Simulation summary

Compound & Symmetry & Case & expt. & Functional & Remark & Result \\
\hline
orthorhombic ScNaP2S6 & Fdd2, no. 43 & Mg_Sc defect, on 1 of 4 sublattice sites & - & r2SCAN meta-GGA & - & cell parameter a 8.317 Å; unit-cell parameter b 11.21 Å; c 21.71 Å; average distance from the dopant site to its 6 nearest neighbors 2.599 Å; ΔV/V (per-atom volumes) -0.274 % \\
tetragonal Al3CuFe2 & P4/mmm, no. 123 & - & - & DFT (PBEsol) & - & cell parameter a 2.907 Å; c 8.514 Å; volumetric mass density 5.912 g/cm3; average nearest-neighbour interatomic distance 2.462 Å; average distance between Al and its 14 nearest neighbours 2.664 Å \\
rhombohedral VNa3O3S & R3c, no. 161 & - & - & r2SCAN meta-GGA & - & cell parameter a 8.505 Å; c 12.12 Å \\
orthorhombic MnSbS2Cl & Pnma, no. 62 & Te_S defect (5-fold site), on 1 of 16 sublattice sites & - & r2SCAN meta-GGA & not the ground state & cell parameter a 9.589 Å; unit-cell parameter b 3.830 Å; c 12.53 Å; average distance from the dopant site to its 5 nearest neighbors 2.956 Å; ΔV/V (per-atom volumes) 2.224 % \\
tetragonal Cu2Sc2Ba3O5S2 & I4/mmm, no. 139 & - & a = 4.146 Å (powder XRD) & r2SCAN meta-GGA & - & cell parameter a 4.137 Å; c 27.25 Å \\
orthorhombic Zr3SiO & Cmcm, no. 63 & Pb_Zr defect (site 2 of 2), 16.7% Pb doping & - & r2SCAN meta-GGA & - & cell parameter a 3.677 Å; unit-cell parameter b 11.09 Å; c 8.483 Å; average distance from the dopant site to its 2 nearest neighbors 2.920 Å; ΔV/V (per-atom volumes) 4.791 % \\
trigonal In2RuY6 & P31m, no. 157 & Ge_In defect, on 1 of 6 sublattice sites & - & r2SCAN meta-GGA & - & cell parameter a 8.460 Å; c 3.978 Å; average distance from the dopant site to its 9 nearest neighbors 3.142 Å; ΔV/V (per-atom volumes) -1.634 % \\
tetragonal GaZnCo2Ir2Ti2 & P-4m2, no. 115 & - & - & r2SCAN meta-GGA & - & cell parameter a 4.236 Å; c 5.968 Å \\
pilsenite (Bi4Te3) & R-3m & Pb substituting for Bi (6-fold site), 1 in 16 & - & r2SCAN meta-GGA & - & cell parameter a 4.459 Å; c 43.78 Å; average distance from the dopant site to its 6 nearest neighbors 3.236 Å; ΔV/V (per-atom volumes) -0.132 % \\
BaMg2Ag2Ga2 & R-3m & - & - & r2SCAN meta-GGA & - & cell parameter a 4.563 Å; c 27.17 Å; volumetric mass density 5.503 g/cm3; average nearest-neighbour interatomic distance 2.836 Å; shortest interatomic distance d_min 2.693 Å \\
rhombohedral Bi3Sc8AsTe4 & R-3m, no. 166 & - & - & r2SCAN meta-GGA & - & cell parameter a 8.332 Å; c 20.40 Å \\
cubic CrLaF6 & Fm-3m, no. 225 & - & - & HSE06 hybrid DFT & - & cell parameter a 8.468 Å \\